Crystal  Space group  Theory  Bulk modulus B0 [GPa]  lab value
Co9Pd intermetallic  Amm2  r²SCAN  202  -
Fe2Be15Al2 intermetallic  R-3m  r²SCAN  145  -
Ir2SnGe  Pmmn  r²SCAN  186  -
K2Fe2VO5(PO4)  C2/m  r2SCAN+U  42  -
TiFe intermetallic  Pm-3m  r²SCAN  207  -
AcFe2Ge2 (actinium iron germanide)  C2/m  r²SCAN  82  -
CaSc2S4 (calcium scandium sulfide)  Cmcm  r²SCAN  78  -
Cr2O3 (chromium oxide)  R32  r2SCAN+U  228  Cr2O3 (corundum type, R-3c): bulk modulus = 238 GPa (Birch-Murnaghan fit, K' fixed at 4)
NaNbO3 (sodium niobium oxide)  Cmcm  r²SCAN  104  NaNbO3 (Pbcm): bulk modulus = 157.5 GPa (298 K)
YNiZn4 intermetallic  P-6m2  r²SCAN  105  -
NaLiB4O7  Fdd2  r²SCAN  66  -
BaCuO2 (barium copper oxide)  I41/amd  r2SCAN+U  91  BaCuO2 (Im-3m): bulk modulus = 114 GPa
MnTa7Nb8S8  P4mm  r2SCAN+rVV10  109  -
Ge2As2Te5  P-3m1  r2SCAN+D4  37  -
MgCd2As2 (magnesium cadmium arsenide)  P-3m1  r2SCAN+rVV10  62  -
Ta30Ir7Cu3 intermetallic  Pmmm  r²SCAN  239  -
LiFe3Mo2O8  C2/m  r2SCAN+U  169  -
Ca2Sc2O5  Cmcm  r²SCAN  147  -
Cu5Co13O24 (copper cobalt oxide)  C2  r2SCAN+U  212  -
TiGe2N4  Imma  r²SCAN  242  -
ScMgMn2Ge2 (scandium magnesium manganese germanide)  P4mm  r²SCAN  80  -
La4SbO4I  C2/m  r2SCAN+D4  68  -
VO2 (vanadium oxide)  P21/c  r2SCAN+U  161  bulk modulus = 194 GPa (monoclinic M1, single crystal, 300 K, single-crystal XRD equation of state)
Th2IrH3O2  I4mm  r2SCAN+rVV10  155  -